DFT results

Crystal  Symmetry  System  Method  Remark  Result  measured
InBi3S6  Cm  Si_Bi center (site 3 of 3), 1 in 9  MS0  -  calculated widest gap near the Fermi level 1.153 eV; calculated gap between filled and empty levels 0.000 eV  -
Al3Ga5Se4S4  P3m1  Al_Ga× center (site 2 of 5), 48-atom cell  rVV10  -  calculated widest gap near the Fermi level 0.754 eV; calculated gap between filled and empty levels 0.754 eV  -
β-vanadium pentoxide  -  -  HSE06+D3(BJ)  -  calculated widest gap near the Fermi level 2.899 eV; calculated gap between filled and empty levels 2.899 eV  V2O5 (orthorhombic Pmmn): optical gap 2.08 eV (powder, 300 K, UV-vis diffuse reflectance)
Ge7SSe2Te4  Cm  -  RS-DDH+SOC  -  calculated widest gap near the Fermi level 0.363 eV; calculated gap between filled and empty levels 0.363 eV  -
Ba2SiS4  Ama2  Al substituting for Si, 1 in 4  DFT-HSE06  -  calculated widest gap near the Fermi level 4.058 eV  -
Al5In2As7  Cm  Si_Al center (site 2 of 5), 1 in 15  DFT-r2SCAN  -  calculated widest gap near the Fermi level 1.539 eV; calculated gap between filled and empty levels 0.000 eV  -
HfMnF6  Fm-3m  -  r2SCAN+rVV10  -  calculated widest gap near the Fermi level 3.877 eV; calculated gap between filled and empty levels 3.877 eV  -
Ga4In3P6As  Cm  -  DFT-r2SCAN  -  calculated widest gap near the Fermi level 1.368 eV; calculated gap between filled and empty levels 1.368 eV  -
Zn3MgS3Te  Pm  Li_Zn center (site 3 of 3), 16.7% Li  B3PW91  doubtful  calculated widest gap near the Fermi level 1.443 eV; net spin moment of the cell 0.000 μB; largest spin moment on one atom 0.000 μB  -
BiMgO3  R-3  -  DFT-HSE06  -  calculated widest gap near the Fermi level 1.796 eV; calculated gap between filled and empty levels 1.796 eV  -
NbBr2I2  Immm  Se substituting for I (site 1 of 2), 1 in 16  r2SCAN+rVV10  -  calculated widest gap near the Fermi level 0.750 eV; calculated gap between filled and empty levels 0.750 eV  -
magnesium tetraphosphide  P-1  Te_P center (4-fold site), 1 in 24  DFT-r2SCAN  -  calculated widest gap near the Fermi level 0.499 eV; calculated gap between filled and empty levels 0.000 eV  -
gurimite (barium orthovanadate)  -  Ru_V center, 1 in 8  DFT-PBEsol  -  calculated widest gap near the Fermi level 2.237 eV; calculated gap between filled and empty levels 0.000 eV  undoped Ba3V2O8 (rhombohedral, R-3m): optical gap 4.0 eV (fundamental absorption boundary, optical absorption)
post-perovskite magnesium metasilicate  -  Ga_Si center, 1 in 6  DD-r2SCANH  -  calculated widest gap near the Fermi level 6.769 eV; calculated gap between filled and empty levels 0.000 eV; net spin moment of the cell 1 μB; largest spin moment on one atom 0.122 μB  undoped MgSiO3 (enstatite, Pbca): band gap 8.8 eV (300 K, normal-incidence specular reflectance)
SnHf2S4Se2  P-3m1  Te_Se center, 1 in 8  DD-RSH-CAM  -  calculated widest gap near the Fermi level 0.980 eV; calculated gap between filled and empty levels 0.980 eV  -
V2Lu2SeO7  P1  middle pair  DD-RSH-CAM  -  calculated widest gap near the Fermi level 3.080 eV; calculated gap between filled and empty levels 3.080 eV  -
pyrochlore gadolinium stannate  -  -  DFT-HSE06  -  calculated widest gap near the Fermi level 4.534 eV; calculated gap between filled and empty levels 4.534 eV; largest spin moment on one atom 6.930 μB  band gap 4.9 eV (experimental value quoted from Pei et al.), ordered moment 6 μB (pyrochlore, for Gd, 0.1 K, powder neutron diffraction)
Ga2In3ScN6  P3m1  -  DD-r2SCANH  -  calculated widest gap near the Fermi level 1.997 eV; calculated gap between filled and empty levels 1.997 eV  -
In3Sc2YN6  P4/mmm  -  revPBE0  -  calculated widest gap near the Fermi level 2.132 eV; calculated gap between filled and empty levels 2.132 eV  -
Sn3Pb4Se7  C2/m  Sb_Pb center (site 2 of 2), 1 in 12  SCAN  doubtful: the cells may differ in a second way, such as a distortion that only some of them made, so their differences needn't come from the stated change  calculated widest gap near the Fermi level 0.236 eV  -
alpha-NaVO3  C2/c  -  HISS  -  calculated widest gap near the Fermi level 5.891 eV; calculated gap between filled and empty levels 5.891 eV  band gap 3.1 eV (powder, 295 K, diffuse reflectance)
orthorhombic yttrium orthoaluminate  -  Co_Al center, 1 in 8  DFT-HSE06  doubtful: two programs disagree under PBEsol  calculated widest gap near the Fermi level 3.212 eV; calculated gap between filled and empty levels 3.212 eV; net spin moment of the cell 4 μB; largest spin moment on one atom 3.167 μB  -
Ga4PAsSb2  Pmm2  As_Ga× center (next to 2 P and 2 Sb), 32-atom cell  M05  -  calculated widest gap near the Fermi level 1.423 eV; calculated gap between filled and empty levels 1.423 eV  -
tantalum pentoxide  Cmmm  Y_Ta center, 1 in 8  TM  doubtful: the moment doesn't fit the electron count, so bands are partly filled on this k-mesh  calculated widest gap near the Fermi level 2.241 eV; calculated gap between filled and empty levels 0.000 eV  undoped Ta2O5 (phase not stated): band gap 3.9 eV